Computed values

Mo<sub>3</sub>Ti<sub>3</sub>C<sub>4</sub>Si<sub>2</sub> (P3m1, #156) by PBEsol => density 6.343 g/cm³, mean distance to the nearest neighbour 2.192 Å, lattice constant a 3.038 Å, lattice constant c 17.55 Å, mean distance from the Mo site to its first shell of neighbours 2.145 Å
WSe2, sheet, -0.5% biaxial strain in its plane by r²SCAN+rVV10 => ionization potential 5.32 eV
VZr<sub>2</sub>CN<sub>2</sub> (P-3m1, #164) by SevenNet-0 (machine-learned potential) => volume 11.4 Å³/atom
VKOSe (Pmm2, #25) by PBEsol => magnetic moment 0.50 μB/atom
PtGe (P2<sub>1</sub>3, #198) by PBE (remark: doubtful: it includes the strain energy of another functional's geometry) => formation energy -0.29 eV/atom [observed: PtGe (Pnma): formation enthalpy = -0.47 eV per atom (by direct synthesis calorimetry)]
ordered PbTe<sub>0.25</sub>Se<sub>0.75</sub> (Pm-3m, #221), -3.6% uniaxial strain parallel to [111] by PBE => volume 31.4 Å³/atom
Fe<sub>3</sub>Cr (P4/mmm, #123) by LAK (remark: doubtful: it includes the strain energy of another functional's geometry) => formation energy 0.37 eV/atom
TaAlTe<sub>4</sub> (P-6m2, #187) by r²SCAN+rVV10 => density of states within about 0.4 eV of the Fermi level 0.637 states/eV per atom
PbMg<sub>4</sub>SiO<sub>8</sub> (F-43m, #216), biaxially strained by +3% in the (111) plane, cell otherwise fixed by PBEsol => electron effective mass 0.22 m_e
marcasite-type FeSe<sub>2</sub>, -1.5% uniaxial strain parallel to [001] by GW (G0W0@PBE) (remark: doubtful) => theoretical smallest direct gap 0.770 eV
ordered CuS<sub>0.5</sub>Se<sub>0.5</sub> (R3m, #160) by PBEsol => volume 18.2 Å³/atom
VTaSe<sub>5</sub> (Pmma, #51) by LDA => formation energy -0.34 eV/atom
Ni2GeSi (P21) by MACE-MPA-0 (machine-learned potential) => formation energy -0.31 eV/atom
WTe<sub>2</sub>, ultrathin sheet by PET-OMAD-S (machine-learned potential) (remark: without LO-TO splitting) => highest zone-center phonon 244 cm-1
Zr4Ni4GeSi3 (Pm) by r²SCAN (remark: doubtful: it includes the strain energy of another functional's geometry) => formation energy -0.91 eV/atom
Hf4S5Se2Te (Cm) by PET-OMat-S (machine-learned potential) => bulk modulus 42 GPa
LuGa<sub>3</sub>O<sub>6</sub> (R3, #146) by PBE (remark: doubtful) => hole mass (harmonic mean over directions) 2.658 m_e
AlGa2N3 (P-3m1), on the lattice of AlSc2N3 by LDA => hole mass (harmonic mean over directions) 0.771 m_e
ordered Ga<sub>0.5</sub>In<sub>0.5</sub>N (R-3m, #166), biaxially strained by -3.6% in the (0001) plane by r²SCAN+rVV10 => theoretical smallest direct gap 1.407 eV [observed: Ga0.5In0.5N (alloy, wurtzite, P63mc): band gap = 1.75 eV (film, 295 K, optical absorption)]
SnTi<sub>2</sub>Ca<sub>3</sub>O<sub>9</sub> (P4/mmm, #123) by PBEsol => formation energy -2.85 eV/atom
marcasite-type RuAs<sub>2</sub> (Pnnm, #58), biaxially strained by +1.6% in the (001) plane by MS2 => energy relative to the unstrained cell 11.02 meV/atom, mean in-plane stress, positive in tension 6.515 GPa
NaCl-type SrSe, -2.4% uniaxial strain parallel to [001] by PBE0 => theoretical smallest direct gap 4.637 eV [observed: unstrained SrSe (NaCl type, Fm-3m): smallest direct gap = 4.47 eV (single crystal, 2 K, direct gap at X point)]
Sn<sub>2</sub>InCu<sub>3</sub>Ag<sub>2</sub> (Pm, #6) by r²SCAN => lattice constant a 5.356 Å, lattice constant b 4.192 Å, lattice constant c 6.464 Å, density 8.751 g/cm³, mean distance to the nearest neighbour 2.649 Å, β of the conventional cell 97.40 °
AlScBi<sub>2</sub>O<sub>6</sub> (P4/mmm, #123) by PBE (remark: doubtful) => hole mass (harmonic mean over directions) 1.553 m_e